DFT results

crystal  symmetry  system  theory  remark  result  experiment
2Ha-Se₂Ta  -  V_Se⁰ center, 24-site supercell, μ_Ta at the Ta-rich limit  SevenNet-l3i5 (machine-learned potential)  doubtful: it includes the strain energy of another functional's geometry  formation enthalpy 1.22 eV  -
sodium tantalum niobium oxide (Na₂TaNbO₆)  P4/m  -  DFT (PBE)  -  direction-averaged hole mass m_h (harmonic mean) 1.667 m₀  -
BiGeSbTe₄  R3m  two-dimensional structure, 1-layer  DFT (LDA)  -  calculated E_gap 0.39 eV  bulk BiGeSbTe4 (trigonal, R-3m): band gap 0.2 eV
BiSbSnTe₄  R3m  two-dimensional structure, 1-layer  rVV10  doubtful  ionization potential (IP) 5.18 eV  -
BrCl₂PSc₂  P4/mmm  -  DFT (PBE)  -  cell volume per atom 23.9 Å^3/atom  -
Pb₂SSe  P4/mmm  -  DFT (r2SCAN)  -  cell volume per atom 28.1 Å^3/atom  -
hafnium tungsten oxide (HfWO₄)  Cmmm  -  DFT (PBE)  -  incompressibility 234 GPa  -
CNTaZr(11-20) slab  R3m  slab thickness = 8.0 Å  PET-OMat-S (machine-learned potential)  -  surface energy 2.54 J m-2  -
BiSbSe₂Te  R3m  -  PBE+D3(BJ)  without LO-TO splitting  maximum zone-center phonon frequency (no LO-TO splitting) 181 cm⁻¹  highest zone-centre phonon 186.6 cm⁻¹ (5 K, polarised Raman scattering)
MoSeTe₃W  P3m1  V_Se⁰ center, 24-atom supercell  rev-vdW-DF2  -  total magnetic moment per cell 0.008 μB; largest local spin magnetic moment μ_spin 0.002 μB  -
MgBr2  -  sheet  DFT (LDA)  -  EA 2.64 eV  -
CCs₂GeS(11-20) slab  P-6m2  slab thickness = 3.6 Å  MACE-MPA-0 (machine-learned potential)  doubtful: the cells may differ in a second way, such as a distortion that only some of them made, so their differences needn't come from the stated change  surface energy -0.07 J m-2  -
TiSe2  -  Hf substituting for Ti in a sheet, 25% Hf  DFT (PBE)  -  geometric thickness (center to center of the outermost atoms) 3.138 angstrom; ⟨d⟩ from the doped site to its 6 NNs 2.654 angstrom; per-atom area change ΔA/A_0 3.692 %  -
stishovite (O₂Si)  -  V_O⁰ center, 24-site supercell, μ_O at the O-rich limit  DFT (PBE)  doubtful  formation enthalpy 6.24 eV  -
Rb2N2O3Se3  Pm  -  DFT (PBEsol)  doubtful  electron effective mass m* 6.44 m₀  -
zirconium oxide (ZrO₂)  P4₂/nmc  Hf_Zr center, sublattice concentration 1/8  DFT (PBE)  -  lattice parameter a 3.618 angstrom; c-axis lattice parameter 5.275 angstrom; ⟨d⟩ from the doped site to its 4 NNs 2.072 angstrom; atomic volume change ΔΩ/Ω_0 -0.231 %  -
zirconium chloride (ZrCl₃)  P6₃/mcm  Sn_Zr center, sublattice concentration 1/6  PBE+D3(BJ)  doubtful: the average over energy may be far from the value at the Fermi level itself, and can even change the other way  electronic density of states near the Fermi level (within about 0.4 eV) 0.101 states/eV per atom  -
SnO2  P-3m1  sheet, 1 layer  HSE06@PBE  -  calculated smallest direct gap 4.701 eV  SnO2 (P42/mnm): band gap 3.5 eV (n-type electrode)
CGeSi₂  P-4m2  V_C⁰ center, 32-atom supercell  DFT (PBEsol)  -  electronic density of states near the Fermi level (within about 0.4 eV) 0.289 states/eV per atom  -
indium copper antimonide (InCu₂Sb)  P-6m2  -  DFT (PBE)  -  incompressibility 77 GPa  -
CNb₂O(11-20) slab  P-6m2  slab thickness = 9.0 Å  DFT (PBE)  -  avg. NN distance r_NN 2.176 angstrom; film thickness measured between the outermost atomic centers 7.283 angstrom; separation of the closest pair of atoms 2.058 angstrom  -
Cd₂Mg₂STe₃  Pmm2  -  DFT (r2SCAN)  -  calculated largest E_g near the Fermi energy 1.589 eV; calculated HOMO-LUMO gap 1.589 eV  -
CdO₄SiZn  I2₁2₁2₁  Siᵢ⁰ center, 28-atom supercell  DFT (r2SCAN)  -  calculated largest E_g near the Fermi energy 1.267 eV; calculated HOMO-LUMO gap 1.191 eV  -
rutile O₂W(100) slab  P4₂/mnm  slab thickness = 7.4 Å  DFT (LDA)  -  electronic density of states near the Fermi level (within about 0.2 eV) 0.368 states/eV per atom  -